According to GFN1-xTB (tight binding), ZrS3 [P21/m] (-1.5% uniaxial strain along [001]) (remark: doubtful: it relaxed to a cell whose proportions differ from the given one's by over 8%) has a hole mass (harmonic mean over directions) of 1.401 m_e, an energy relative to the unstrained cell of 0.732 meV/atom and a uniaxial stress, positive in tension of -0.842 GPa. Experimentally, unstrained ZrS3 (P21/m) has a hole mass of 0.49 m_e (along a, nano-ARPES). At the PBEsol+DMFT level, tetragonal Ti4Pt5Al [P4/mmm, no. 123] (same cell size and shape as Ti4Ru5Al) shows a largest lasting moment of a d shell in the paramagnet of 0.204 μB, a largest instantaneous moment of a d shell of 1.615 μB and a mass enhancement of the quasiparticles of 1.157. According to optB88-vdW, V2RhCo [P4/mmm] (on the lattice of V2RhPt) has a density of states within about 0.2 eV of the Fermi level of 1.313 states/eV per atom and a mean Fermi velocity of 3.082 10⁵ m/s. According to PBEsol, orthorhombic TiMnFePt [Pmmm, no. 47] (-1.2% uniaxial strain parallel to [001]) has a longest distance from Fe to its first shell of neighbours of 2.765 Å and a mean transverse strain of 0.443 %. At the PBEsol level, MnPd5Ni6 [Pmm2] shows a largest spin moment on one atom of 3.285 μB. At the HSE06+D3 level, GeH3Cl [Cmc21] (+1% biaxial strain in the (001) plane) (remark: doubtful) shows a hole mass (harmonic mean over directions) of 1.569 m_e. At the SevenNet-l3i5 (machine-learned potential) level, tetragonal ordered Cd0.5Hg0.5O [P4/nmm, no. 129] shows a volume of 14.4 Å³ per atom. As measured, Cd0.5Hg0.5O (C2/m) has a volume of 15.04 Å³/atom (diffraction). According to SCAN+rVV10, rhombohedral Ge7SSe5Te [R3m, no. 160] has a calculated smallest direct gap of 0.676 eV. According to vdW-DF-cx, a sheet of USbAsO6 (remark: doubtful) has an electron affinity of 4.24 eV. At the PET-OMAD-S+D3(BJ) (machine-learned potential) level, triclinic scandium thiophosphate [P-1, no. 2] (biaxial ε∥ = -1.5%, (001) plane) shows an energy relative to the unstrained cell of 2.771 meV/atom and a mean in-plane stress, positive in tension of -1.526 GPa. At the r²SCAN level, trigonal AgPtB [P-3m1, no. 164] (under uniaxial strain of -3% in the [11-20] direction, other dimensions fixed) (remark: doubtful: the cells may differ in a second way, such as a distortion that only some of them made, so their differences needn't come from the stated change) shows a density of states within about 0.4 eV of the Fermi level of 0.351 states/eV per atom. According to vdW-DF-C09, CuTiS3 [P21/m] has a density of states within about 0.2 eV of the Fermi level of 0.348 states/eV per atom.